Computed values

| formula | symmetry | system | functional | remark | result | expt. |
|---|---|---|---|---|---|---|
| hexagonal Ni₂In | P6₃/mmc | at 10 GPa | DFT-r2SCAN | doubtful: the average over energy may be far from the value at the Fermi level itself, and can even change the other way | DOS within ~0.2 eV of EF 0.603 states/eV per atom | - |
| AlYO3 | P3m1 | - | DFT-PBE | - | cell volume per atom 12.6 Å³/atom | AlYO3 (P63/mmc): volume 12.34 Å³/atom (diffraction) |